First-principles data

formula	space group	case	method	remark	result	expt.
Tl2OsO5	P21/c	-	HSE	-	computed energy gap 1.2 eV	-
Zn15PtHf16O48	P1, #1	-	HSE	-	computed energy gap 3.7 eV	-
AgMgInS3	Cc, #9	-	the study of doping limits (r2SCAN, against HSE06's band edges)	-	p-type doping limit above the VBM 0.78 eV; E_CBM − E_pin for n-type doping 0.37 eV; lower of the n-type and p-type doping limits 0.37 eV	-
ScFeP	P-62m, #189	-	r²SCAN	-	magnetic moment 0.2 μB per atom	-
Na2Mg2Zr8In3N4	P3m1	-	r²SCAN	-	average volume per atom 19 Å³ per atom	-
Y5Cu4Sb3	P-3m1, #164	-	r²SCAN	-	average volume per atom 24 Å³ per atom	-
La2CoSnO6	P2_1/c, #14	-	r2SCAN+U	-	E_f -2.8 eV atom⁻¹	-
MnAl2O5	Cc, #9	-	HSE	-	computed energy gap 3.0 eV	-
Mn4GeS8	F222, #22	-	r²SCAN	-	E_f -0.7 eV atom⁻¹	-
AgIn3As2S2	P-4m2, #115	(001) slab	HSE06, as a correction to r2SCAN+rVV10	-	E_vac − E_VBM (HSE06) 5.70 eV; electron affinity χ of the lowest-energy surface calculated with HSE06 4.91 eV	-
zinc-blende BP	F-43m	-	HSE06 with spin-orbit coupling	-	difference between the direct and fundamental band gaps (HSE06+SOC) 2.35 eV; HSE06 energy gap without minus with spin-orbit interaction 0.02 eV	-
Hf3O	R-3c, #167	(0001) slab	r²SCAN	-	E_vac − EF 4.3 eV	-
CaSiN2	I-42d, #122	-	an estimate of Ce³⁺'s light (PBEsol ΔSCF and a learned potential's force constants, scaled to measurement)	-	estimated Eem (Ce³⁺, 5d→4f) 2.38 eV	-
tetragonal NiCr2O4	-	-	r2SCAN+U	the magnetic order is undecided	maximum local magnetic moment 2.44 Bohr magnetons; spontaneous magnetization 0.16 T	saturation moment per atom 0.04286 μB (distorted spinel, powder, magnetization); NiCr2O4 (Fddd): ordered moment 1.83 μB (for Ni, 2 K, neutron powder diffraction)
Hf3AgC2	P6_3/mmc, #194	-	r²SCAN	the magnetic order is undecided	magnetic moment 0.0 μB per atom	-
Pb3Bi24ThTe12Se12S4	Cm, #8	-	r2SCAN+rVV10	-	average volume per atom 32 Å³ per atom	-
ZnBeGe2N4	I-4, #82	(102) slab	r²SCAN	-	γ_surf 2.1 J/m²	-
Cs6SbTe5O11F7	P-1, #2	-	HSE	-	computed energy gap 5.0 eV	-
KY4Th3As6Te2	R-3m	-	r²SCAN	-	γ (most stable face and termination) 0.49 J/m²; electron work function for the energetically most favorable surface orientation and termination 0.79 eV	-
RaAl4	I4/mmm, #139	-	r²SCAN	-	magnetic moment 0.0 μB per atom	-
Cs2HfSb2	Ibam, #72	-	r2SCAN+rVV10	-	average volume per atom 46 Å³ per atom	-
Ni11Ge3Se2	I4/mmm, #139	-	r2SCAN+rVV10	-	E_f -0.3 eV atom⁻¹	-
K15Sc7Ir8O30	C2/m, #12	gap: HSE06, wavelength: 589, thickness: 500	r²SCAN	-	computed EP at the smallest direct gap 0.00 eV	-
InTi3S6	C2/m, #12	-	r2SCAN+rVV10	-	theoretical density 3.63 g cm⁻³; decomposition energy (negative if stable) 38 meV atom⁻¹; atomization energy per atom 4.99 eV atom⁻¹; D(EF) 0.40 per eV per atom	-